crystal	symmetry	case	method	result	experiment
Cu4Al	P213	-	r2SCAN	lattice constant a 6.250 Å; density 7.648 g/cm³; mean distance to the nearest neighbour 2.448 Å; shortest distance from Al to its first shell of neighbours 2.358 Å; longest distance from Al to its first shell of neighbours 2.648 Å	-
HfSe3	P21/m	+2% uniaxial strain along [100]	HSE06+D3	lattice constant a 5.474 Å; lattice constant b 3.701 Å; lattice constant c 9.580 Å; density 7.165 g/cm³; mean distance to the nearest neighbour 2.517 Å; shortest distance from Se to its first shell of neighbours 2.344 Å	HfSe3 (P21/m): a = 5.379 Å (295 K, powder X-ray diffraction, on the paper's own axes)
β-Cr2N	P-31m, No. 162	-	r2SCAN	lattice constant a 4.741 Å; lattice constant c 4.378 Å; density 6.898 g/cm³; mean distance to the nearest neighbour 1.907 Å; shortest distance from Cr to another atom 1.901 Å	a = 4.76, c = 4.438 Å (hexagonal), density = 6.51 g/cm³ (hexagonal, theoretical density)
Al4InAs4Sb	R3m, No. 160	(0001) in-plane biaxial strain of -0.5%	HSE06	lattice constant a 4.121 Å; lattice constant c 50.96 Å; density 4.282 g/cm³; mean distance to the nearest neighbour 2.491 Å; shortest distance from As to its first shell of neighbours 2.445 Å; longest distance from As to its first shell of neighbours 2.639 Å	-
PrRbSe2	R-3m, No. 166	pressurized to 1.5 GPa	PBEsol	lattice constant a 4.251 Å; lattice constant c 23.29 Å; density 5.254 g/cm³; mean distance to the nearest neighbour 3.030 Å; shortest distance from Se to its first shell of neighbours 2.918 Å; longest distance from Se to its first shell of neighbours 2.918 Å	PrRbSe2 (R-3m) at ambient pressure: a = 4.352, c = 23.655 Å (153 K, X-ray diffraction)
Ga2W3Nb3	R32, No. 155	-	r2SCAN	lattice constant a 7.173 Å; lattice constant c 8.733 Å; density 12.42 g/cm³; mean distance to the nearest neighbour 2.602 Å; shortest distance from W to its first shell of neighbours 2.531 Å; longest distance from W to its first shell of neighbours 3.115 Å	-
Sn3TaS8	P-3m1, No. 164	(0001) in-plane biaxial strain of -1%	r2SCAN+D3(BJ)	lattice constant a 3.551 Å; lattice constant c 23.88 Å; density 5.053 g/cm³; mean distance to the nearest neighbour 2.531 Å; shortest distance from Ta to its first shell of neighbours 2.503 Å; longest distance from Ta to its first shell of neighbours 2.503 Å	-
CdK2Cs2AsP	R3m, No. 160	-	HSE06	lattice constant a 5.915 Å; lattice constant c 29.68 Å; density 3.115 g/cm³; mean distance to the nearest neighbour 3.088 Å	-